## B1 aluminum nitride
HSEsol results
theoretical E_gap: 5.87 eV
experimental value: AlN (phase not stated): band gap = 6.0 eV (gate dielectric)

## SnHfSi2O8 (No. 119), -3.6% biaxial strain in the (001) plane
HSE06@PBE results
theoretical E_gap: 4.90 eV

## Al3As2Sb (No. 156), +1.5% uniaxial strain along [0001], other dimensions held
GW (G0W0 from PBE) results
theoretical E_gap: 1.19 eV

## In2SbAs (No. 115), +3% uniaxial strain along [001], other dimensions held
HSE06 results
theoretical E_gap: 0.00 eV
experimental value: InAs0.50Sb0.50 (alloy, zinc blende, F-43m): band gap = 0.11 eV (film, 5 K, magneto-infrared transmission)